How well do first-principles methods describe C2H6AlBr3Te (Pbcm)?

Volume: expt.: 18.13 Å³/atom (100 K, diffraction) | calculated: r²SCAN+rVV10 17.63 Å³/atom